manganese tetraboride (MnB4) in P2_1/c by vdW-DF2, Reuss's bound, as under hydrostatic pressure → bulk modulus 231 GPa; vs lab value: bulk modulus = 254 GPa (monoclinic, Peierls-distorted, synchrotron powder X-ray diffraction in diamond anvil cell)
huntite-type gadolinium iron borate by r2SCAN+D3 → bulk modulus 182 GPa
BaMnF4 in Cmc21 by revPBE+D3 → bulk modulus 50 GPa
211 MAX phase chromium aluminum carbide by DFT-r2SCAN → bulk modulus 167 GPa; vs lab value: bulk modulus = 165 GPa (MAX phase)
YCu2 in Imma by r2SCAN+D3 → bulk modulus 93 GPa
zinc telluride (ZnTe) in F-43m by r2SCAN+D3 → bulk modulus 52 GPa; vs lab value: bulk modulus = 52.8 GPa (zincblende, low-temperature limit)
cubic perovskite thallium manganese chloride by r2SCANh → bulk modulus 39 GPa
braunite (Mn7SiO12) by PET-OMat, Reuss's bound at 300 K, on a structure that the potential relaxed and DFT didn't → bulk modulus 155 GPa
naquite (iron monosilicide) by AM05 → bulk modulus 244 GPa; vs lab value: bulk modulus = 160 GPa (B20, powder, neutron diffraction)
NaMgF3 in Pnma by B3LYP → bulk modulus 73 GPa; vs lab value: bulk modulus = 75.7 GPa (perovskite, 298 K, adiabatic, Voigt-Reuss-Hill average)
chalcopyrite copper gallium sulfide by r2SCAN+rVV10 → bulk modulus 89 GPa; vs lab value: bulk modulus = 96 GPa
B20 CoSi in P213 by RPBE → bulk modulus 208 GPa; vs lab value: bulk modulus = 207 GPa
eitelite Na2Mg(CO3)2 by AM05 → bulk modulus 62 GPa; vs lab value: bulk modulus = 68.6 GPa (single crystal, synchrotron single-crystal XRD in a diamond-anvil cell)
Cs2W3O9(TeO3) in P6_3 by r2SCAN, Reuss's bound, as under hydrostatic pressure → bulk modulus 46 GPa
rock salt tin telluride by BLYP → bulk modulus 33 GPa; vs lab value: bulk modulus = 42 GPa (NaCl type, mean cation polyhedral modulus, equals crystal's by symmetry)
β-AgI in P63mc by OFR2 → bulk modulus 34 GPa; vs lab value: bulk modulus = 24 GPa (B4, 295 K)